| compound | space group | functional | remark | enthalpy of formation [eV atom⁻¹] | expt. |
|---|---|---|---|---|---|
| BaIr₂Co | R3m, no. 160 | MACE-MPA-0 (machine-learned potential) | - | -0.05 | - |
| InAl₃NSb₃ | R3m, no. 160 | PBEsol | - | 0.00 | - |
| MgLi2SnSe3Te | Cm | r2SCAN+SOC | - | -1.01 | - |
| BaAg₄Sb₂ | R-3m, no. 166 | r2SCAN | - | -0.39 | - |
| Mg2Y | I4/mmm | PBEsol | - | -0.05 | Mg2Y (P63/mmc): formation enthalpy = -36.01 kJ/mol, or -0.1244 eV/atom (calorimetry) |
| Cr₃Ru | Immm, no. 71 | PBEsol | - | 0.10 | - |
| KTlI₂ | R3m, no. 160 | PET-OMat-S (machine-learned potential) | - | -1.17 | - |
| Ti₂CoSi | F-43m, no. 216 | r2SCAN | - | -0.40 | - |
| K₂TiWN₄ | I-4, no. 82 | LDA | doubtful: it includes the strain energy of another functional's geometry | -1.05 | - |
| Cu4Ge2SeSTe4 | Cm | r2SCAN | - | -0.17 | - |
| Sn₅Pb₄Si | R3m, no. 160 | MACE-MPA-0 (machine-learned potential) | - | 0.19 | - |
| CdPbO3 | R-3 | r2SCAN+rVV10 | - | -1.18 | - |